formula	symmetry	functional	result	experiment
TbPtP	P-6m2	DFT (r2SCAN)	formation energy from the elements -1.53 eV per atom	-
Au(100)|MgO|NiO|MgO at −0.4% strain	-	VASP (PBE+U)	Φ 3.56 eV; ordering energy (ΔE_ord) 59.3 meV; work of separation per unit area 0.392 J m-2	-
AuZr3N2	Cmcm	DFT (r2SCAN)	formation energy from the elements -1.51 eV per atom	-
hexagonal Pt6Li2Cs	No. 189	DFT (PBE)	net spin moment 0.00 μB/atom	-
tetragonal SbOCl	No. 129	r²SCAN+D4	cell volume per atom 17.8 Å³/atom	SbOCl (P21/c): volume = 22.66 Å³/atom (diffraction)
monoclinic InAsO4	No. 13	G0W0 with the Wannier-Mott model (from r²SCAN)	energy of the lowest-lying direct excitonic state at the G₀W₀+BSE level 3.62 eV	-
Li2PtSn	F-43m	DFT (r2SCAN)	formation energy from the elements -0.69 eV per atom	-
tetragonal PdHfMg	No. 129	DFT (r2SCAN)	formation energy from the elements -0.54 eV per atom	-
rhombohedral Pt3Sr2Ba6P3	No. 146	DFT (r2SCAN)	density 6.29 g cm⁻³; energy relative to competing phases 39 meV/atom; cohesion energy 4.10 eV per atom; N(EF) 0.56 per eV per atom	-
Heusler Ni2MnSb	Fm-3m	DFT (r2SCAN)	density 8.91 g cm⁻³; energy relative to competing phases 109 meV/atom; cohesion energy 3.96 eV per atom; N(EF) 0.51 per eV per atom	-
boron-decorated Σ3(112) boundary of niobium	-	VASP (PBEsol)	grain boundary energy per unit area -0.027 J m-2; E_seg -0.462 eV per solute; energy of segregation of the least tightly bound solute -0.462 eV; excess free volume per unit boundary area 0.360 Å	-
Mg2BeCl6	P-31m	r²SCAN+rVV10	formation energy from the elements -1.94 eV per atom	-
Si impurity in strained Ge(001) under Te (ε = +1%, Δμ_Te = −0.2 eV)	-	VASP (PBE)	surface free energy 0.473 J m-2; chemical-potential margin to the nearest phase boundary 0.37 eV; segregation energy E_seg -0.0772 eV	-
hexagonal Tl5Pt3Cs2	No. 191	DFT (r2SCAN)	net spin moment 0.00 μB/atom	-
orthorhombic Hg2Rh4B3	No. 25	r²SCAN+rVV10	net spin moment 0.00 μB/atom	-
Ge: the Ge(001) surface with 3 O and 1 P added, structure 5fb7a3	-	our DFT code (PBEsol)	E − E_initial -4.07 eV	-